Ta4N5 [I4/m] by r2SCAN => lattice constant a 6.866 Å, c lattice constant 4.264 Å [experimental value: a = 6.835, c = 4.272 Å]